Simulation summary

Sb2S3 in R-3m
functional: GW (G0W0 from PBE)
calculated smallest direct gap: 0.403 eV
lab value: Sb2S3 (Pnma): smallest direct gap 1.72 eV (single crystal, direct, optical absorption)

Rb12IClBr10 in C2/m, at 4.5 GPa
functional: DFT-LDA
calculated smallest direct gap: 3.994 eV

GeO2 in Cc
functional: HSE06@PBE
calculated smallest direct gap: 5.196 eV
lab value: GeO2 (rutile, P42/mnm): band gap 4.68 eV (10 K, optical absorption)

W2Se3Te in P3m1, at 4 GPa
functional: GGA-PBE
calculated smallest direct gap: 1.196 eV

Al6N3PAs2 in Cm, under uniaxial strain of -4.5% in the [001] direction, other dimensions fixed
functional: GGA-PBEsol
calculated smallest direct gap: 0.394 eV

Mg3PSb in P3m1, at 2 GPa
functional: GW (G0W0 from LDA)
calculated smallest direct gap: 1.219 eV

LaI3 in P6_3/m
functional: HSE
calculated smallest direct gap: 3.102 eV

rock-salt PbTe in Fm-3m
functional: GW (G0W0 from PBE)
calculated smallest direct gap: 1.063 eV
lab value: smallest direct gap 0.32 eV (rocksalt, 300 K)

Sb3AsSe3 in R3m, +1.2% uniaxial strain along [1-100]
functional: HSE
calculated smallest direct gap: 1.744 eV

ZnS in P6_3/mmc
functional: GGA-PBE
calculated smallest direct gap: 1.647 eV
lab value: ZnS (zinc blende, F-43m): band gap 3.68 eV (direct, bulk)

Li2TaNbO6 in R3
functional: HSE
calculated smallest direct gap: 5.101 eV

Ca2ZrSnO6 in P4/mmm
functional: r²SCAN
calculated smallest direct gap: 3.645 eV

GeSi2N4 in Pm, uniaxially strained by +0.5% along [100]
functional: GGA-PBE
calculated smallest direct gap: 3.532 eV

LuYSc2O6 in Imm2
functional: B3LYP+D3(BJ)-ATM
calculated smallest direct gap: 5.390 eV

WMo3S6Se2 in P3m1, (0001)-plane biaxial strain: +1%
functional: PBE+D3(BJ)
calculated smallest direct gap: 0.696 eV

PbMgSeTe in P3m1
functional: DFT-LDA
calculated smallest direct gap: 1.310 eV

SrAl2TiO6 in R32, at 2.5 GPa
functional: HSE
calculated smallest direct gap: 3.176 eV

Al4TeSe2S in P3m1
functional: PBE+D3(BJ)
calculated smallest direct gap: 1.329 eV

CaF2 in Fm-3m, at 2.5 GPa
functional: PBE0@PBE
calculated smallest direct gap: 10.81 eV
lab value: CaF2 (fluorite, Fm-3m) at ambient pressure: smallest direct gap 11.7 eV (single crystal, Γ15-Γ1 interband transition, above exciton peak, reflection spectra)

chalcopyrite-type ZnSnSb2
functional: r2SCANh
calculated smallest direct gap: 0.400 eV
lab value: band gap 0.4 eV (chalcopyrite)

BeCd4Zn3Te8 in Pm
functional: PBE0@PBE
calculated smallest direct gap: 2.705 eV

delafossite CuAlO2 in R-3m
functional: GW (G0W0 from PBE)
calculated smallest direct gap: 3.061 eV

CrO3 in Ama2
functional: r2SCAN+rVV10
calculated smallest direct gap: 2.017 eV
lab value: optical gap 2.0 eV

LiAsF6 in R-3
functional: DFT-LDA
calculated smallest direct gap: 5.509 eV